Relaxed structures from a DFT study of Rh on Al's site in MgAl2O4 (Fd-3m)

They can include metastable forms and reference structures, such as a clean host or a free molecule. Learned potentials proposed many of the starting structures, and made any amorphous part.

A periodic cell (Al23Mg12O48Rh), relaxed in r2SCAN with forces of up to 0.17 eV/Å left:
84
Lattice="-8.0847 -4.0424 4.0424 -4.0424 4.0424 8.0847 -4.0424 8.0847 -4.0424" pbc="T T T"
Al -4.016 6.1 -1.984
O -5.939 6.173 -1.913
O -9.973 3.949 -0.118
O -4.155 6.188 -0.083
O -5.964 7.972 -0.107
Al -2.02 2.023 0
Al -8.066 4.042 -0.017
Al -6.061 6.064 0
O -3.93 1.911 0.109
O -6.159 4.155 0.106
O -7.968 5.939 0.082
Mg -7.068 1.012 1.013
Mg -11.134 5.029 0.991
Mg -7.067 9.104 1.009
O -3.932 0.108 1.911
O -10.185 1.943 1.941
O -2.133 1.911 1.911
O -7.965 4.136 1.89
O -6.184 5.954 1.914
Al -2.022 0.001 2.023
Al -4.04 2.021 2.021
Al -6.059 4.042 2.018
Al -8.108 6.029 1.984
O -8.242 7.923 2.004
O -8.175 -0.108 2.143
Al -10.071 0.027 2.054
O -5.947 2.132 2.131
O -4.149 3.935 2.132
O -10.023 6.141 2.101
O -12.243 3.95 2.152
Mg -5.054 -1.012 3.028
Mg -5.05 7.066 3.027
Mg -9.074 3.055 3.051
O -8.198 -1.917 3.927
O -4.15 2.132 3.933
O -5.95 3.932 3.933
O -8.243 6.045 3.881
O -10.121 7.922 3.883
O -9.981 -0.107 3.95
Al -8.082 0 4.042
Al -6.06 2.019 4.042
Al -4.039 4.043 4.041
Al -10.141 6.028 4.016
Rh -8.084 8.085 4.04
O -6.184 0.108 4.135
Al -12.142 4.043 4.06
O -7.967 1.917 4.158
O -10.234 4.135 4.16
O -12.042 5.94 4.158
O -6.045 8.247 4.202
O -7.922 10.124 4.203
Mg -11.112 1.012 5.057
Mg -7.064 5.049 5.06
Mg -11.116 9.105 5.058
O -7.99 0.108 5.94
O -10.212 5.955 5.939
Al -6.094 -0.029 6.031
O -6.168 1.896 5.957
O -12.019 4.155 5.966
O -3.932 4.153 5.952
Al -8.082 2.02 6.065
Al -10.106 4.042 6.066
Al -12.125 6.064 6.064
O -7.923 8.248 6.079
O -9.993 2.132 6.178
O -8.191 3.932 6.175
O -14.038 6.173 6.186
O -5.955 6.188 6.17
O -12.231 7.972 6.161
Mg -9.097 -1.012 7.071
Mg -5.059 3.036 7.066
Mg -9.098 7.066 7.075
O -8.192 2.132 7.974
O -9.993 3.935 7.976
O -12.209 6.187 7.97
Al -10.104 2.021 8.085
Al -8.083 4.043 8.086
Al -14.11 6.099 8.109
O -10.214 0.108 8.193
O -12.016 1.91 8.194
O -6.173 4.153 8.193
O -10.214 1.911 9.992
Al -10.102 0.001 10.103
Al -12.125 2.023 10.105

A periodic cell (Al23Mg12O48Rh, charge +2, atomic moments summing to 2 μB), relaxed in r2SCAN with forces of up to 0.16 eV/Å left:
84
Lattice="-8.0847 -4.0424 4.0424 -4.0424 4.0424 8.0847 -4.0424 8.0847 -4.0424" pbc="T T T"
Al -4.031 6.124 -1.953
O -5.923 6.169 -1.922
O -9.992 3.943 -0.101
O -4.146 6.174 -0.088
O -5.949 7.965 -0.113
Al -2.019 2.019 0.01
Al -8.071 4.042 -0.012
Al -6.061 6.064 0
O -3.923 1.911 0.109
O -6.173 4.162 0.112
O -7.977 5.953 0.087
Mg -7.049 1.004 1.015
Mg -11.125 5.072 1.001
Mg -7.04 9.13 0.966
O -3.924 0.106 1.906
O -10.223 1.887 1.902
O -2.131 1.911 1.912
O -7.982 4.141 1.908
O -6.2 5.958 1.922
Al -2.026 0.014 2.016
Al -4.04 2.021 2.021
Al -6.054 4.029 2.026
Al -8.091 6.003 1.953
O -8.184 -0.101 2.128
Al -10.045 -0.007 2.084
O -5.949 2.131 2.129
O -12.226 3.944 2.134
O -4.156 3.936 2.135
O -9.984 6.198 2.14
O -8.203 7.953 2.077
Mg -5.055 -1.004 3.007
Mg -9.083 3.013 3.042
Mg -5.007 7.038 2.998
O -8.197 -1.901 3.928
O -9.995 -0.102 3.944
O -4.157 2.131 3.933
O -5.957 3.931 3.933
O -8.202 6.137 3.918
O -10.038 7.959 3.923
Al -8.082 0 4.042
Al -6.061 2.023 4.032
Al -4.04 4.042 4.041
Al -10.169 6.001 4.032
Rh -8.084 8.085 4.042
O -6.17 0.102 4.14
Al -12.137 4.043 4.054
O -10.216 4.141 4.143
O -12.035 5.956 4.148
O -7.968 1.901 4.157
O -6.129 8.21 4.161
O -7.964 10.032 4.166
Mg -11.111 1.004 5.076
Mg -7.038 5.021 5.088
Mg -11.158 9.131 5.087
O -10.203 5.96 5.923
Al -6.121 0.007 6
O -7.981 0.102 5.955
O -6.166 1.888 5.96
O -12.012 4.163 5.952
O -3.931 4.154 5.957
O -7.963 8.216 6.008
Al -8.093 2.023 6.063
Al -10.098 4.028 6.07
Al -12.125 6.064 6.063
O -9.995 2.131 6.176
O -8.191 3.931 6.169
O -14.048 6.167 6.204
O -5.957 6.197 6.167
O -12.238 7.964 6.175
Mg -5.085 3.063 7.039
Mg -9.117 -1.004 7.069
Mg -9.125 7.039 7.119
O -8.192 2.13 7.968
O -9.99 3.937 7.969
O -12.216 6.172 7.978
Al -10.103 2.021 8.084
Al -8.083 4.042 8.085
Al -14.081 6.126 8.095
O -10.218 0.106 8.201
O -12.016 1.912 8.202
O -6.166 4.154 8.193
O -10.213 1.911 9.993
Al -10.11 0.014 10.099
Al -12.115 2.019 10.106

A periodic cell (Al23Mg12O48Rh, charge +4, atomic moments summing to 1.9 μB), relaxed in r2SCAN with forces of up to 0.55 eV/Å left:
84
Lattice="-8.0847 -4.0424 4.0424 -4.0424 4.0424 8.0847 -4.0424 8.0847 -4.0424" pbc="T T T"
Al -4.033 6.14 -1.965
Al -6.065 8.075 -2.021
O -5.909 6.158 -1.917
O -9.991 4.008 -0.088
O -4.112 6.158 -0.098
O -5.914 7.934 -0.115
Al -8.071 4.042 -0.011
Al -6.045 6.032 -0.008
O -3.92 1.9 0.143
Al -2.028 1.992 0.065
O -6.187 4.127 0.107
O -7.954 5.978 0.147
Mg -6.873 9.271 0.834
Mg -7.093 0.999 1.016
Mg -11.106 5.132 1.023
O -10.202 1.767 1.797
O -3.923 0.081 1.925
O -7.995 4.079 1.908
O -6.16 5.842 1.908
O -2.142 1.878 1.965
Al -4.056 1.99 2.047
Al -6.056 3.957 2.032
Al -8.028 5.895 2.004
O -8.237 -0.091 2.146
O -5.963 2.088 2.147
O -12.19 3.944 2.124
O -9.881 6.319 2.123
O -4.169 3.905 2.166
Al -10.071 -0.009 2.284
O -7.449 8.023 2.332
Mg -4.876 6.899 2.832
Mg -9.104 2.951 3.021
Mg -5.056 -1 3.052
O -6.394 8.135 3.396
O -8.222 -1.891 3.944
O -8.221 6.109 3.934
O -10.099 7.965 3.943
O -10.012 -0.116 4.046
O -4.183 2.117 3.961
O -5.974 3.899 3.956
Al -12.114 4.041 4.031
Al -10.157 5.981 4.036
Al -8.102 -0.001 4.06
Al -6.073 2.005 4.056
Al -4.068 4.042 4.07
O -10.205 4.138 4.108
O -12.024 5.969 4.115
O -6.188 0.089 4.194
O -7.984 1.889 4.182
Rh -8.224 8.084 4.165
O -7.978 10.057 4.19
Mg -11.137 0.987 5.126
Mg -7.041 5.015 5.098
Mg -11.202 9.193 5.113
O -12.009 4.194 5.916
O -10.207 5.97 5.909
Al -6.326 0.007 6.025
O -8.087 0.114 5.971
O -6.165 1.833 6.005
O -3.954 4.185 5.976
Al -12.117 6.095 6.049
Al -8.149 2.049 6.072
Al -10.104 4.05 6.068
O -7.983 8.213 6.055
O -10.048 2.163 6.187
O -8.204 3.933 6.178
O -6.002 6.25 6.167
O -14.035 6.282 6.166
O -12.234 7.998 6.19
Mg -5.093 3.069 7.042
Mg -9.167 -0.989 7.096
Mg -9.146 6.981 7.156
O -8.227 2.141 7.963
O -10.008 3.961 7.968
O -12.272 6.148 7.955
Al -14.128 6.236 8.034
Al -10.131 2.051 8.1
Al -8.101 4.042 8.103
O -10.248 0.136 8.214
O -12.045 1.925 8.226
O -6.175 4.149 8.206
O -10.23 1.954 10.007
Al -10.117 0.084 10.1
Al -12.14 2.036 10.117

A periodic cell (Al23Mg12O48Rh, charge +4, atomic moments summing to 3.7 μB), relaxed in r2SCAN with forces of up to 0.10 eV/Å left:
84
Lattice="-8.0847 -4.0424 4.0424 -4.0424 4.0424 8.0847 -4.0424 8.0847 -4.0424" pbc="T T T"
Al -4.043 6.129 -1.941
O -5.923 6.162 -1.916
O -10 3.941 -0.088
O -4.152 6.162 -0.087
O -5.952 7.956 -0.109
Al -2.03 2.021 0.021
Al -8.077 4.037 -0.005
Al -6.069 6.058 0.007
O -3.935 1.902 0.111
O -6.184 4.159 0.122
O -7.985 5.954 0.099
Mg -7.058 0.997 1.012
Mg -11.123 5.074 1.015
Mg -7.028 9.131 0.966
O -3.922 0.109 1.91
O -10.249 1.868 1.889
O -2.137 1.91 1.923
O -7.995 4.132 1.918
O -6.214 5.953 1.929
Al -2.018 0.012 2.03
Al -4.048 2.015 2.028
Al -6.077 4.018 2.024
Al -8.094 5.986 1.954
O -8.194 -0.112 2.131
Al -10.049 -0.009 2.09
O -5.959 2.12 2.131
O -12.227 3.941 2.137
O -4.173 3.921 2.146
O -8.192 7.975 2.113
O -9.973 6.204 2.165
Mg -5.053 -1.009 3.016
Mg -9.099 2.997 3.039
Mg -5.008 7.026 2.988
O -8.203 -1.9 3.936
O -10.008 -0.111 3.944
O -4.16 2.128 3.944
O -5.963 3.908 3.937
O -8.198 6.145 3.939
O -10.024 7.975 3.947
Al -8.091 -0.006 4.049
Al -6.066 2.009 4.033
Al -4.047 4.036 4.048
Al -10.185 5.986 4.044
Rh -8.09 8.079 4.045
Al -12.143 4.036 4.06
O -10.221 4.132 4.143
O -6.172 0.099 4.153
O -7.976 1.888 4.163
O -12.04 5.953 4.153
O -6.156 8.183 4.15
O -7.981 10.012 4.157
Mg -11.127 0.997 5.082
Mg -7.045 5.005 5.094
Mg -11.171 9.131 5.11
O -10.209 5.953 5.924
Al -6.13 -0.003 6.008
O -7.985 0.099 5.967
O -6.166 1.875 5.972
O -12.017 4.158 5.953
O -3.936 4.164 5.965
O -7.987 8.182 5.981
Al -8.105 2.009 6.074
Al -10.115 4.018 6.061
Al -12.132 6.058 6.069
O -10.007 2.12 6.18
O -8.202 3.908 6.175
O -14.054 6.163 6.216
O -5.971 6.197 6.167
O -12.247 7.956 6.186
Mg -5.092 3.067 7.046
Mg -9.123 -1.009 7.085
Mg -9.15 7.027 7.13
O -8.194 2.128 7.978
O -9.993 3.921 7.965
O -12.224 6.162 7.985
Al -10.111 2.015 8.091
Al -8.091 4.036 8.092
Al -14.079 6.129 8.095
O -10.229 0.109 8.217
O -12.028 1.902 8.204
O -6.174 4.164 8.202
O -10.215 1.911 10.003
Al -10.107 0.012 10.12
Al -12.117 2.021 10.11

A periodic cell (Al23Mg12O48Rh, charge -2), relaxed in r2SCAN with forces of up to 0.18 eV/Å left:
84
Lattice="-8.0847 -4.0424 4.0424 -4.0424 4.0424 8.0847 -4.0424 8.0847 -4.0424" pbc="T T T"
Al -3.989 6.2 -1.987
O -5.945 6.217 -1.932
O -9.831 4.063 -0.201
Al -7.997 4.049 -0.096
O -4.207 6.208 -0.055
O -6.043 7.978 -0.05
Al -2.036 2.033 -0.019
O -6.096 4.16 0.046
O -7.926 5.93 0.047
Al -6.068 6.071 -0.003
O -3.948 1.923 0.089
Mg -11.224 4.823 0.903
Mg -7.096 1.041 1.001
Mg -7.133 9.087 1.101
O -7.898 4.038 1.744
O -3.952 0.117 1.908
O -2.165 1.93 1.904
O -6.192 5.922 1.923
Al -10.083 0.118 2.045
O -10.11 2.036 2.019
Al -4.049 2.025 2.015
Al -6.05 4.032 1.983
Al -8.15 5.94 1.98
O -10.115 6.053 2.013
O -8.289 7.803 1.955
Al -10.145 7.973 1.982
O -8.176 -0.1 2.144
Al -2.045 0.022 2.052
O -5.933 2.121 2.127
O -4.144 3.932 2.124
O -12.328 4.063 2.296
Mg -5.054 -1.034 3.043
Mg -9.004 3.259 3.124
Mg -5.15 7.095 3.079
O -8.402 5.453 3.725
O -10.169 7.805 3.839
O -8.219 -1.932 3.908
O -4.151 2.126 3.941
O -5.939 3.918 3.93
O -9.984 -0.1 3.952
Al -8.093 0.003 4.035
Al -6.063 2.014 4.05
Al -4.047 4.046 4.037
Al -10.148 5.94 3.976
Rh -8.095 8.107 4.029
O -6.203 0.106 4.117
Al -12.225 4.049 4.129
O -7.966 1.939 4.163
O -10.385 4.038 4.231
O -12.08 5.93 4.202
O -6.016 8.378 4.23
O -7.766 10.762 4.363
Mg -11.127 1.04 5.033
Mg -7.099 5.063 5.028
Mg -11.028 9.086 4.994
O -8.01 0.106 5.926
O -3.942 4.17 5.929
O -10.204 5.921 5.934
O -6.161 1.873 5.967
O -12.082 4.16 6.03
Al -8.078 2.014 6.066
Al -10.144 4.031 6.079
Al -12.132 6.07 6.06
O -5.982 6.218 6.146
O -12.178 7.978 6.086
O -7.898 8.377 6.111
O -10.001 2.12 6.194
O -8.197 3.918 6.188
O -14.06 6.218 6.184
Mg -9.049 7.094 6.977
Mg -9.085 -1.035 7.073
Mg -5.035 3.014 7.093
O -12.183 6.21 7.92
O -8.187 2.126 7.978
O -10.003 3.933 7.985
Al -10.113 2.025 8.079
Al -8.091 4.045 8.081
Al -14.116 6.201 8.14
O -10.219 0.117 8.175
O -12.038 1.924 8.18
O -6.199 4.171 8.185
O -10.224 1.931 9.963
Al -10.076 0.022 10.082
Al -12.147 2.033 10.091

A periodic cell (Al23Mg12O48Rh, charge -4), relaxed in r2SCAN with forces of up to 0.44 eV/Å left:
84
Lattice="-8.0847 -4.0424 4.0424 -4.0424 4.0424 8.0847 -4.0424 8.0847 -4.0424" pbc="T T T"
Al -4.091 6.058 -2.026
Al -6.107 8.107 -1.932
O -6.068 6.27 -1.769
O -3.749 4.261 -1.605
O -9.783 4.064 -0.214
Al -7.977 4.06 -0.079
Al -2.013 1.999 -0.002
O -4.231 6.258 0.004
O -6.04 8.047 0.014
O -3.952 1.891 0.112
O -6.101 4.157 0.105
O -7.926 5.893 0.075
Al -6.09 6.118 0.063
Mg -11.198 4.74 0.907
Mg -7.121 0.989 1.003
Mg -7.192 9.129 1.2
O -7.919 4.077 1.826
O -8.348 7.754 1.755
O -3.978 0.117 1.927
O -2.157 1.919 1.931
O -6.188 5.936 1.946
Al -10.097 0.053 2.023
O -10.112 1.971 1.984
Al -4.052 2.015 2.018
Al -6.058 4.049 1.993
O -10.105 5.961 2.018
Al -8.167 5.988 2.002
Al -10.12 8.011 1.982
O -5.954 2.123 2.106
O -4.139 3.924 2.112
O -8.149 -0.164 2.163
O -12.345 3.999 2.278
Mg -9.07 3.153 3.049
Mg -5.034 -1.05 3.102
Mg -5.101 7.084 3.061
O -8.312 5.804 3.811
O -10.317 7.717 3.771
O -8.183 -2.009 3.914
O -4.167 2.133 3.924
O -5.946 3.939 3.896
O -9.896 -0.181 4.006
Al -8.075 -0.042 4.029
Al -6.102 2.019 4.002
Al -4.034 4.027 4.029
Al -10.119 5.956 3.956
Rh -8.599 8.973 3.98
O -6.235 0.115 4.076
O -8.022 1.918 4.094
Al -12.212 4.05 4.116
O -10.309 4.07 4.194
O -12.071 5.89 4.192
O -5.879 8.309 4.258
O -7.643 10.792 4.305
Mg -11.147 0.971 4.911
Mg -10.907 9.15 4.948
Mg -7.095 5.054 5.026
O -6.271 1.984 5.821
O -8.001 0.11 5.894
O -3.922 4.143 5.914
O -10.191 5.917 5.936
Al -8.108 2.012 6.014
O -12.029 4.161 6.024
Al -12.087 6.088 6.043
Al -14.069 8.096 6.044
Al -10.137 4.027 6.059
O -12.12 7.991 6.071
O -10.023 2.1 6.15
O -8.224 3.928 6.17
O -13.981 6.214 6.176
O -5.956 6.152 6.162
Mg -9.08 7.074 7.023
Mg -9.026 -1.036 7.073
Mg -5.092 2.978 7.074
O -8.205 2.125 7.948
O -12.126 6.229 7.926
O -10.01 3.914 7.973
Al -10.098 2 8.061
Al -8.093 4.027 8.088
Al -14.064 6.1 8.125
O -10.196 0.095 8.168
O -12.01 1.893 8.174
O -6.21 4.163 8.21
O -10.194 1.916 9.959
Al -12.123 1.991 10.102

A periodic cell (Al23Mg12O48Rh, charge -3, atomic moments summing to 1.1 μB), relaxed in r2SCAN with forces of up to 0.14 eV/Å left:
84
Lattice="-8.0847 -4.0424 4.0424 -4.0424 4.0424 8.0847 -4.0424 8.0847 -4.0424" pbc="T T T"
Al -3.99 6.182 -1.982
O -5.96 6.246 -1.894
O -3.737 4.387 -1.698
O -9.823 4.047 -0.206
Al -7.987 4.046 -0.104
Al -2.013 2.037 -0.02
O -6.088 4.168 0.038
O -7.926 5.929 0.04
Al -6.068 6.084 0.005
O -4.221 6.25 -0.012
O -6.055 7.995 -0.046
O -3.936 1.926 0.078
Mg -11.21 4.799 0.898
Mg -7.084 1.042 0.994
Mg -7.153 9.077 1.115
O -7.881 4.044 1.73
O -3.948 0.13 1.903
O -2.146 1.939 1.908
O -6.199 5.936 1.929
Al -4.036 2.037 2.001
O -10.069 2.073 2.012
Al -6.044 4.045 1.972
O -10.101 6.02 1.977
Al -8.161 5.967 1.963
O -8.321 7.814 1.962
Al -10.151 7.961 1.958
O -8.14 -0.109 2.145
Al -2.04 0.033 2.066
Al -10.05 0.13 2.057
O -5.922 2.132 2.117
O -4.133 3.942 2.115
O -12.321 4.048 2.288
Mg -5.042 -1.032 3.035
Mg -8.988 3.299 3.119
Mg -5.161 7.099 3.105
O -8.393 5.452 3.696
O -10.449 7.748 3.727
O -8.19 -1.953 3.901
O -4.144 2.134 3.932
O -5.931 3.938 3.924
O -9.918 -0.113 3.971
Al -8.07 0.006 4.018
Al -6.056 2.031 4.039
Al -4.034 4.046 4.031
Al -10.147 5.956 3.987
O -6.193 0.117 4.093
O -7.95 1.964 4.14
Al -12.229 4.045 4.14
O -10.379 4.044 4.234
O -12.122 5.881 4.219
O -6.004 8.364 4.272
O -7.747 10.713 4.345
Rh -8.408 8.087 4.353
Mg -11.12 1.028 4.98
Mg -7.108 5.098 5.029
Mg -10.962 9.071 4.998
O -8.024 0.123 5.864
O -6.158 1.887 5.945
O -3.929 4.154 5.928
Al -8.07 2.015 6.05
O -10.238 5.889 5.955
Al -14.105 8.089 6.04
Al -10.156 4.018 6.079
O -12.085 4.139 6.051
Al -12.138 6.051 6.064
O -12.172 7.969 6.082
O -9.996 2.112 6.186
O -8.195 3.922 6.181
O -14.061 6.198 6.194
O -5.951 6.205 6.152
Mg -9.047 7.107 6.915
Mg -9.02 -1.018 7.075
Mg -5.035 2.993 7.104
O -12.171 6.207 7.92
O -8.168 2.127 7.974
O -9.992 3.92 7.988
Al -10.091 2.013 8.075
Al -8.079 4.047 8.074
O -10.203 0.107 8.172
O -12.021 1.915 8.181
O -6.185 4.171 8.19
Al -14.096 6.167 8.155
O -10.207 1.918 9.961
Al -12.129 2.02 10.093

A periodic cell (Al23Mg12O48Rh, charge -1, atomic moments summing to 1 μB), relaxed in r2SCAN with forces of up to 0.16 eV/Å left:
84
Lattice="-8.0847 -4.0424 4.0424 -4.0424 4.0424 8.0847 -4.0424 8.0847 -4.0424" pbc="T T T"
Al -4.009 6.139 -1.999
O -5.95 6.194 -1.922
O -9.926 3.998 -0.148
O -4.181 6.203 -0.077
O -5.998 7.978 -0.092
Al -2.034 2.033 -0.011
Al -8.047 4.047 -0.049
Al -6.07 6.069 -0.005
O -3.944 1.918 0.101
O -6.141 4.159 0.083
O -7.957 5.934 0.066
Mg -7.088 1.026 1.003
Mg -11.168 4.975 0.96
Mg -7.096 9.098 1.04
O -7.948 4.097 1.832
O -3.945 0.115 1.907
O -2.149 1.922 1.906
O -6.189 5.943 1.912
Al -2.034 0.011 2.031
Al -10.084 0.067 2.044
O -10.157 1.982 1.971
Al -4.049 2.026 2.016
Al -6.063 4.041 2.002
Al -8.129 5.997 1.988
O -8.269 7.874 1.959
O -8.177 -0.103 2.145
O -5.948 2.13 2.126
O -4.151 3.937 2.125
O -10.066 6.112 2.062
O -12.275 3.998 2.202
Mg -5.056 -1.016 3.035
Mg -5.092 7.081 3.042
Mg -9.057 3.116 3.071
O -8.312 5.809 3.816
O -8.213 -1.921 3.915
O -4.152 2.133 3.932
O -5.949 3.926 3.929
O -10.168 7.874 3.859
O -9.983 -0.103 3.951
Al -8.091 0.005 4.037
Al -6.063 2.018 4.043
Al -4.046 4.047 4.034
Al -10.14 5.997 3.999
Rh -8.09 8.095 4.037
O -6.2 0.112 4.123
Al -12.176 4.048 4.08
O -7.968 1.931 4.159
O -10.296 4.097 4.179
O -12.062 5.934 4.17
O -6.012 8.305 4.214
O -7.869 10.376 4.258
Mg -11.125 1.026 5.039
Mg -7.081 5.048 5.046
Mg -11.087 9.098 5.032
O -8.005 0.112 5.928
O -3.94 4.168 5.937
O -10.215 5.943 5.939
Al -6.098 -0.058 6.029
O -6.169 1.892 5.959
O -12.045 4.159 5.987
Al -8.085 2.018 6.065
Al -10.126 4.041 6.065
Al -12.132 6.069 6.058
O -12.22 7.978 6.13
O -7.913 8.305 6.115
O -10.002 2.13 6.179
O -8.199 3.926 6.179
O -14.05 6.195 6.178
O -5.971 6.203 6.157
Mg -9.085 7.081 7.036
Mg -9.093 -1.016 7.071
Mg -5.059 3.046 7.069
O -12.205 6.203 7.947
O -8.196 2.133 7.976
O -10.003 3.937 7.976
Al -10.112 2.026 8.079
Al -8.093 4.047 8.082
Al -14.127 6.139 8.118
O -10.221 0.115 8.183
O -12.027 1.918 8.184
O -6.191 4.168 8.188
O -10.221 1.922 9.979
Al -10.097 0.011 10.094
Al -12.138 2.033 10.094

A periodic cell (Al23Mg12O48Rh, charge +1, atomic moments summing to 1 μB), relaxed in r2SCAN with forces of up to 0.23 eV/Å left:
84
Lattice="-8.0847 -4.0424 4.0424 -4.0424 4.0424 8.0847 -4.0424 8.0847 -4.0424" pbc="T T T"
Al -4.019 6.113 -1.974
O -5.926 6.169 -1.916
O -9.976 3.948 -0.112
O -4.145 6.178 -0.092
O -5.952 7.967 -0.11
Al -2.013 2.019 0.005
Al -8.061 4.041 -0.015
Al -6.056 6.062 -0.001
O -3.921 1.91 0.107
O -6.158 4.156 0.107
O -7.967 5.947 0.087
Mg -7.051 1.01 1.012
Mg -11.123 5.049 0.996
Mg -7.048 9.115 0.99
O -3.922 0.106 1.908
O -10.198 1.919 1.921
O -2.126 1.909 1.912
O -7.966 4.135 1.899
O -6.185 5.955 1.916
Al -2.018 0.005 2.018
Al -4.033 2.02 2.02
Al -6.049 4.035 2.021
Al -8.091 6.01 1.969
O -8.171 -0.105 2.133
Al -10.047 0.014 2.07
O -5.94 2.131 2.129
O -12.228 3.946 2.144
O -4.145 3.934 2.133
O -9.998 6.163 2.119
O -8.215 7.935 2.056
Mg -5.048 -1.011 3.016
Mg -9.072 3.031 3.045
Mg -5.024 7.052 3.014
O -8.191 -1.909 3.925
O -9.985 -0.106 3.945
O -4.146 2.13 3.933
O -5.946 3.93 3.933
O -8.224 6.088 3.893
O -10.062 7.935 3.903
Al -8.077 -0.001 4.039
Al -6.053 2.02 4.036
Al -4.032 4.042 4.041
Al -10.148 6.011 4.025
Rh -8.077 8.089 4.043
O -6.169 0.102 4.14
Al -12.134 4.041 4.058
O -7.959 1.908 4.159
O -10.22 4.136 4.152
O -12.03 5.946 4.152
O -6.09 8.232 4.182
O -7.928 10.082 4.187
Mg -11.106 1.009 5.066
Mg -7.048 5.034 5.069
Mg -11.127 9.115 5.07
O -7.978 0.103 5.947
O -10.202 5.955 5.932
Al -6.102 -0.017 6.016
O -6.159 1.887 5.958
O -12.011 4.157 5.96
O -3.925 4.152 5.954
O -7.934 8.23 6.029
Al -8.081 2.021 6.065
Al -10.098 4.034 6.069
Al -12.118 6.062 6.063
O -9.987 2.13 6.176
O -8.186 3.931 6.171
O -14.035 6.17 6.192
O -5.952 6.194 6.167
O -12.226 7.967 6.166
Mg -9.1 -1.011 7.07
Mg -5.063 3.048 7.055
Mg -9.104 7.051 7.093
O -8.185 2.129 7.972
O -9.984 3.934 7.972
O -12.207 6.178 7.972
Al -10.098 2.021 8.083
Al -8.076 4.04 8.085
Al -14.09 6.115 8.099
O -10.209 0.106 8.195
O -12.011 1.911 8.196
O -6.163 4.152 8.191
O -10.208 1.909 9.991
Al -10.098 0.005 10.098
Al -12.115 2.02 10.103

A periodic cell (Al23Mg12O48Rh, charge +3, atomic moments summing to 2.8 μB), relaxed in r2SCAN with forces of up to 0.12 eV/Å left:
84
Lattice="-8.0847 -4.0424 4.0424 -4.0424 4.0424 8.0847 -4.0424 8.0847 -4.0424" pbc="T T T"
Al -4.037 6.133 -1.951
O -5.918 6.165 -1.921
O -9.993 3.947 -0.097
O -4.144 6.169 -0.093
O -5.947 7.962 -0.116
Al -2.022 2.024 0.016
Al -8.07 4.043 -0.012
Al -6.061 6.064 -0.001
O -3.923 1.912 0.108
O -6.177 4.165 0.115
O -7.978 5.958 0.093
Mg -7.045 1.003 1.01
Mg -11.123 5.08 1.002
Mg -7.029 9.138 0.958
O -3.919 0.107 1.905
O -10.238 1.882 1.885
O -2.13 1.913 1.914
O -7.986 4.139 1.91
O -6.205 5.962 1.92
Al -2.021 0.018 2.015
Al -4.04 2.021 2.021
Al -6.059 4.024 2.027
Al -8.086 5.994 1.951
O -8.186 -0.098 2.125
Al -10.037 -0.002 2.088
O -5.95 2.129 2.127
O -12.221 3.946 2.132
O -4.161 3.936 2.137
O -8.189 7.975 2.104
O -9.97 6.203 2.157
Mg -5.051 -1.003 3.004
Mg -9.084 3.005 3.04
Mg -4.998 7.032 2.988
O -8.2 -1.895 3.925
O -9.999 -0.098 3.939
O -4.157 2.131 3.934
O -5.957 3.924 3.934
O -8.196 6.144 3.93
O -10.024 7.974 3.937
Al -8.082 0 4.042
Al -6.057 2.019 4.026
Al -4.039 4.042 4.041
Al -10.175 5.992 4.039
Rh -8.083 8.085 4.044
O -6.165 0.098 4.145
Al -12.138 4.042 4.054
O -10.215 4.138 4.138
O -12.033 5.957 4.146
O -6.143 8.195 4.147
O -7.965 1.895 4.159
O -7.97 10.025 4.155
Mg -11.114 1.003 5.08
Mg -7.033 5.011 5.092
Mg -11.168 9.138 5.096
O -12.009 4.165 5.948
O -10.204 5.962 5.92
Al -6.128 0.002 5.996
O -7.98 0.098 5.959
O -6.161 1.877 5.963
O -3.932 4.161 5.959
O -7.977 8.195 5.983
Al -8.098 2.019 6.067
Al -10.097 4.024 6.066
Al -12.125 6.064 6.063
O -9.997 2.129 6.175
O -8.191 3.923 6.168
O -14.046 6.165 6.206
O -5.961 6.208 6.164
O -12.241 7.962 6.179
Mg -5.09 3.074 7.035
Mg -9.12 -1.003 7.074
Mg -9.137 7.032 7.127
O -8.191 2.131 7.968
O -9.988 3.936 7.963
O -12.218 6.17 7.98
Al -10.104 2.021 8.084
Al -8.084 4.043 8.085
Al -14.076 6.135 8.087
O -10.22 0.107 8.205
O -12.016 1.911 8.201
O -6.166 4.161 8.193
O -10.211 1.914 9.994
Al -10.11 0.019 10.103
Al -12.109 2.024 10.101
